First-principles data

## Lu<sub>2</sub>C<sub>3</sub>N<sub>6</sub> (C2/m)
r²SCAN+rVV10 results
calculated smallest direct gap: 3.025 eV

## wurtzite gallium monophosphide
DD-r²SCANH results
calculated smallest direct gap: 2.221 eV
observed: GaP (P63mc): band gap = 2.19 eV (nanostructure, film, 10 K, photoluminescence excitation)

## Hg2TeS (P1)
GW (G₀W₀@r²SCAN) results
calculated smallest direct gap: 1.402 eV

## CuAu-ordered CuGaS2 (P-4m2)
DD-RSH-CAM results
calculated smallest direct gap: 2.112 eV
observed: CuGaS2 (chalcopyrite, I-42d): band gap = 2.38 eV (298 K)

## Si<sub>2</sub>H<sub>4</sub>O<sub>2</sub>SSe (Pc)
DSH results
calculated smallest direct gap: 5.748 eV

## AuCuRb<sub>2</sub>Cl<sub>2</sub>Br<sub>4</sub> (I4/mmm), at 1.5 GPa
evGW0@PBEsol results
remark: doubtful
calculated smallest direct gap: 0.863 eV

## C<sub>5</sub>H<sub>10</sub>N<sub>2</sub>O<sub>5</sub> (C2/c), at 1.5 GPa
LDA results
calculated smallest direct gap: 4.491 eV

## Ruddlesden–Popper Cd<sub>2</sub>K<sub>3</sub>F<sub>7</sub>
DD-RSH-CAM results
calculated smallest direct gap: 10.73 eV
median energy of the optical transitions: 21.40 eV

## 4H-GeC (P63mc), -4.5% uniaxial strain along [0001], other dimensions held
HSE06 results
calculated smallest direct gap: 3.708 eV
hole mass (harmonic mean over directions): 0.383 m_e

## BaRa2Ga3Si3H3 (R3)
r²SCAN results
calculated smallest direct gap: 1.193 eV

## HfRb<sub>4</sub>Te<sub>4</sub> (I-42m)
HSE06 results
calculated smallest direct gap: 2.927 eV

## In<sub>2</sub>CaSiO<sub>6</sub> (Cc), under biaxial strain of -2.4% in the (001) plane
HSE06 results
calculated smallest direct gap: 3.914 eV

## TiCd<sub>6</sub>O<sub>8</sub> (Fm-3m), at 2 GPa
LDA results
calculated smallest direct gap: 0.205 eV

## CuAlS<sub>2</sub> (R-3m)
HSE06 results
calculated smallest direct gap: 3.403 eV
hole mass (harmonic mean over directions): 0.636 m_e
observed: CuAlS2 (I-42d): hole mass = 1.1 m_e (single crystal, heavy holes, topmost valence band V1, from exciton translation mass 1.0-1.3, exciton reflectivity analysis); CuAlS2 (chalcopyrite, I-42d): band gap = 3.49 eV (300 K, direct, electroreflectance)

## wurtz-stannite Cu<sub>2</sub>MgSiSe<sub>4</sub>, under biaxial strain of +1.5% in the (010) plane
HSE06 results
calculated smallest direct gap: 2.050 eV

## IrCoV<sub>2</sub>Si<sub>2</sub> (P-4m2)
r²SCAN results
calculated smallest direct gap: 0.659 eV